Simulation summary

NbHfPt2Se8 [C2/m] / r2SCAN+SOC (remark: doubtful: it includes the strain energy of another functional's geometry) / enthalpy of formation -0.8 eV/atom
LaLuCu₂Ni₂ [P-3m1] / r2SCAN / enthalpy of formation -0.3 eV/atom
La₄ZrN₅ [I4/m] / r2SCAN+SOC / enthalpy of formation -1.6 eV/atom
VGa [Cmcm] / PBEsol / enthalpy of formation -0.2 eV/atom
Co₇Ga [I4/mmm] / BLYP (remark: doubtful: it includes the strain energy of another functional's geometry) / enthalpy of formation 0.1 eV/atom
Cu₂InGaSe₄ [I-4] / SOGGA / enthalpy of formation -0.3 eV/atom
HfZrAl4 [F-43m] / HSE06 (remark: doubtful: it includes the strain energy of another functional's geometry) / enthalpy of formation -0.6 eV/atom
Al₅SeP₄ [R-3m] / GAM (remark: doubtful: it includes the strain energy of another functional's geometry) / enthalpy of formation 0.3 eV/atom
Mg₂Pt₉Ni [P4/mmm] / r2SCAN / enthalpy of formation -0.4 eV/atom
TaRu2RhAl2 [P4mm] / PET-OMat-S (machine-learned potential) / enthalpy of formation -0.7 eV/atom
TiFe₂Si₃ [Cmmm] / RPA@PBEsol (remark: doubtful: it includes the strain energy of another functional's geometry) / enthalpy of formation -0.2 eV/atom
K₅AuCl₄ [C2/m] / WC (remark: doubtful: it includes the strain energy of another functional's geometry) / enthalpy of formation -1.7 eV/atom
Y2TiMoCSi2 [Cm] / PET-OMat-S (machine-learned potential) / enthalpy of formation -0.7 eV/atom
Cd2Pb3S3Se2 [R-3m] / AM05 (remark: doubtful: it includes the strain energy of another functional's geometry) / enthalpy of formation -0.5 eV/atom
Rh3Zn2As [P-3m1] / HSE06 (remark: doubtful: it includes the strain energy of another functional's geometry) / enthalpy of formation -0.6 eV/atom
Mn₆C₂O [P-42₁m] / r2SCAN / enthalpy of formation -0.3 eV/atom
V₆C₃N [R3] / vdW-DF-C09 (remark: doubtful: it includes the strain energy of another functional's geometry) / enthalpy of formation -0.8 eV/atom
CaPb₄Te₂Se₃ [Cm] / PET-OMat-S (machine-learned potential) / enthalpy of formation -0.8 eV/atom
Mn₂Co₅Pt [P4mm] / PET-OMat-S (machine-learned potential) / enthalpy of formation 0.0 eV/atom
Mg₂Sc₂Ta [I4/mmm] / OFR2 / enthalpy of formation 0.0 eV/atom
Nb₂Mn₃Au [P6₃/mmc] / PBEsol / enthalpy of formation -0.1 eV/atom
Ru₃Ir₂Si₅ [C2/m] / r2SCAN / enthalpy of formation -0.5 eV/atom
La2Zn17 [R-3m] / PBEsol / enthalpy of formation -0.3 eV/atom [experiment: formation enthalpy = -473 kJ/mol (give or take 0.036, at 298 K, by solution calorimetry in tin)]
Hg2MgSeTe2 [P3m1] / PET-OMat-S (machine-learned potential) / enthalpy of formation -0.5 eV/atom
TiRuNiSi3 [R3m] / r2SCAN / enthalpy of formation -0.5 eV/atom
SiP₂O₆F₂ [P-3] / SevenNet-0+D3(BJ) (machine-learned potential) / enthalpy of formation -2.5 eV/atom
Sn2Nb2O7 [C2/m] / LAK (remark: doubtful: it includes the strain energy of another functional's geometry) / enthalpy of formation -2.4 eV/atom
FeIrN₄ [P2₁2₁2] / HSE06 / enthalpy of formation 0.5 eV/atom
BaMg2LaFe [Imma], Imma order / r2SCAN / enthalpy of formation 0.2 eV/atom
InCuGaF₆ [P312] / SCAN (remark: doubtful: it includes the strain energy of another functional's geometry) / enthalpy of formation -2.2 eV/atom
Ca₃In₂Ge₄ [C2/m] / r2SCAN / enthalpy of formation -0.5 eV/atom
TiGe₂O₆ [P-31m] / HSE06 (remark: doubtful: it includes the strain energy of another functional's geometry) / enthalpy of formation -2.2 eV/atom